Calculated properties

| crystal | space group | system | experimental value | functional | result |
|---|---|---|---|---|---|
| Na2N2F | R-3m | - | - | r²SCAN | formation energy -1.3 eV/atom |
| CdS | P6₃mc, no. 186 | - | CdS (F-43m): volume = 24.81 Å³/atom (diffraction) | HSE06 | volume 25 Å3/atom |
| InAsTe₃ | P2₁/c, no. 14 | - | - | r²SCAN | magnetic moment per atom 0.0 μB per atom |
| V₈O | P4₂/mnm, no. 136 | - | - | r²SCAN | calculated electronic band gap 0.0 eV |
| CsYHgSe₃ | Cmcm, no. 63 | - | - | Boltzmann equation in r2SCAN | Wigner coherence term as a fraction of the total lattice thermal conductivity at 300 K (r2SCAN, Boltzmann transport) 11.43 %; r2SCAN anisotropy ratio (max/min) of the lattice thermal conductivity κ_L at 300 K 3.53; smallest principal value of the lattice thermal conductivity tensor at 300 K calculated with the r²SCAN functional 0.37 W/(m·K); average frequency-normalised phonon broadening at 300 K at the r2SCAN level 3.8 %; r2SCAN BTE lattice thermal conductivity at 300 K, averaged over x, y and z 0.85 W/(m·K) |
| ZrRu3C | Pm-3m | - | - | r²SCAN | calculated electronic band gap 0.0 eV |
| Li2CuAs | P63/mmc | - | - | r²SCAN | Drude plasma frequency calculated with r2SCAN 2.14 eV; phonon-limited resistivity at 77 K from the Ziman formula (r2SCAN) 5.53 μΩ cm; Drude mean free time of electrons at 300 K from the r2SCAN functional 27.7 fs; phonon-limited (1/ρ)(dρ/dT) at T = 300 K from r2SCAN 0.381 % per K; resistivity anisotropy ρ_max/ρ_min (r2SCAN) 3.43; r2SCAN electron-phonon resistivity at 300 K in the lowest-resistivity direction 29.55 μΩ cm |
| HgBeSe₂ | I-42d, no. 122 | - | - | PBEsol, with HSE06's band energies | hole mobility weighted by the density-of-states effective mass to the power 3/2 36 cm²/Vs; hole mobility perpendicular to the c axis in a tetragonal, trigonal or hexagonal crystal 50 cm²/Vs |
| Cu₃NbTe₂Se₂ | Cmm2, no. 35 | - | - | r²SCAN | theoretical density 5.89 g/cm^3; signed distance to the hull of all other phases (positive above) 2 meV atom⁻¹; cohesive energy 3.94 eV/atom |
| GdTaO4 | P2/c | - | - | r²SCAN | formation energy -3.5 eV/atom |
| Ti₃O₅ | C2/m, no. 12 | - | - | r²SCAN | bulk modulus B_0 181 GPa |
| Y₂ZrN₂ | Immm, no. 71 | - | - | r²SCAN | ρ(300 K) for 8 nm × 8 nm wire (r2SCAN, SOC-corrected where applicable) 45.8 μΩ cm; electron transport relaxation time τ_tr at 300 K (Drude model, r2SCAN, incl. any SOC correction) 7.5 fs; phonon-limited electrical resistivity at 77 K from the Ziman formula 3.67 μΩ cm; ω_p (r2SCAN + SOC correction, if any) 4.12 eV; temperature coefficient of the phonon-limited resistivity at 300 K (r2SCAN, with any spin-orbit correction) 0.418 % per K; ρ_max/ρ_min over directions (r2SCAN, SOC-corrected where applicable) 1.29 |
| PaRu2 | Cmmm | - | - | r²SCAN | theoretical density 13.74 g/cm^3; signed distance to the hull of all other phases (positive above) 42 meV atom⁻¹; cohesive energy 6.76 eV/atom; electronic DOS g(E_F) 0.91 per eV per atom |
| KI₃ | Pnma, no. 62 | - | - | Boltzmann equation in r2SCAN | average frequency-normalised phonon broadening at 300 K at the r2SCAN level 14.8 % |
| Pt₂Cu | P-3m1, no. 164 | - | - | r2SCAN, with independent particles | imaginary refractive index k of the film at 365 nm 2.82; Re(ñ) of the film at 365 nm 1.54 |
| BiInTe₂ | R-3m, no. 166 | - | - | self-consistent phonons (a learned potential corrected by r2SCAN+rVV10, on DFT's structure as the potential relaxed it when warm) | vibrational contribution to the free energy at 300 K by SCPH with an interatomic potential corrected to the r2SCAN level -84.4 meV atom⁻¹; σ^A (300 K, SCPH, r²SCAN+rVV10-corrected ML potential) 0.333 |
| Zr3Ru | P4/mmm | - | - | isotropic Eliashberg theory in r2SCAN | superconducting critical temperature T_c (isotropic Migdal–Eliashberg, r2SCAN, with any spin–orbit coupling correction) 2.6 K |
| NiRhSn4 | P4/mmm | (101) surface, no spin | - | r²SCAN | work function 4.4 eV |
| Ag2HgGeTe3S | P1 | (010) surface | - | r²SCAN | E_surf 0.2 J/m^2 |
| Co2CrAl | Fm-3m | - | band gap = 0 eV (L2_1, metallic, no gap) | r2SCAN+DMFT at 600 K with a fixed double counting | visible light transmittance of a 10 nm metal film (DMFT) 16 %; paramagnetic gap from the DMFT optics calculation 0.0 eV; ratio of DMFT to DFT optical spectral weight up to 0.5 eV 58 %; optical absorption coefficient α at λ = 5000 nm (DMFT) 25.9 per μm; DMFT-calculated reflectivity R at λ = 5000 nm 83 %; share of incident solar energy absorbed by a flat surface in DMFT 39 % |
| Ag6(PF6)F6 | R-3 | - | - | r2SCAN, with independent particles | imaginary refractive index k of the film at 193 nm 0.27; Re(ñ) of the film at 193 nm 1.74 |
| 1T-TiS₂ | P-3m1, no. 164 | - | band gap = 0.3 eV (CdI2 type, single crystal) | G0W0 from r2SCAN | G0W0 onset of fast impact ionisation for electrons 3.88 eV; calculated G₀W₀ bandgap E_g entering the impact ionisation rates 0.66 eV; hole energy at the onset of rapid impact ionization from G₀W₀ 3.2 eV; hot-electron lifetime 15 eV above the conduction band edge (G0W0) 0.37 fs |
| W2N | P63/mmc | (0001) surface | - | r²SCAN | E_surf 2.5 J/m^2 |
| BaPd₂Sn | Pmmn, no. 59 | - | - | r²SCAN | width of the hyperbolic energy window 1.37 eV; chroma C* 17; L* 78.1; a* (CIE 1976 L*a*b*) 0.00; b* 17; lowest plasma energy E_p over electric-field directions 0.90 eV |
| YFe₈Al₄ | I4/mmm, no. 139 | - | - | GGA-PBEsol | mean spin polarization of the phonon-limited electrical conductivity 36 %; max. current spin polarization P_max over all directions (e–ph scattering only) 49 %; magnitude of the mean phonon-limited current spin polarization 36 %; electron-phonon resistivity at 300 K along the direction of highest conductivity 60.33 μΩ cm |
| Lu₂(CN₂)₃ | R32, no. 155 | - | - | r2SCAN+rVV10 | theoretical density 4.74 g/cm^3; signed distance to the hull of all other phases (positive above) 54 meV atom⁻¹; cohesive energy 6.44 eV/atom |
| KMgBO3 | P213 | - | volume = 13.30 Å³/atom (295 K, diffraction) | HSE06 | volume 13 Å3/atom |
| MgZr₄O₉ | P4/n, no. 85 | - | - | HSE06 | magnetic moment per atom 0.0 μB per atom |
| Ag2CuTaTe4 | P-42m | - | - | HSEsol, of the electrons alone, at long wavelengths | linear birefringence 0.103; refraction index 2.587 |
| Rb2Sb3Te6 | C2/m | - | - | derived from Eliashberg theory (on r2SCAN's linear response, with PBEsol's spin-orbit correction) | defect-free depairing current density j_dp 0.00 MA/cm² |
| ZnAl₃(311) surface | Pm-3m, no. 221 | - | - | r²SCAN | work function 4.3 eV |
| alpha-CdSO₄ | Pmn2₁, no. 31 | - | - | r2SCAN+rVV10 | bulk modulus B_0 80 GPa |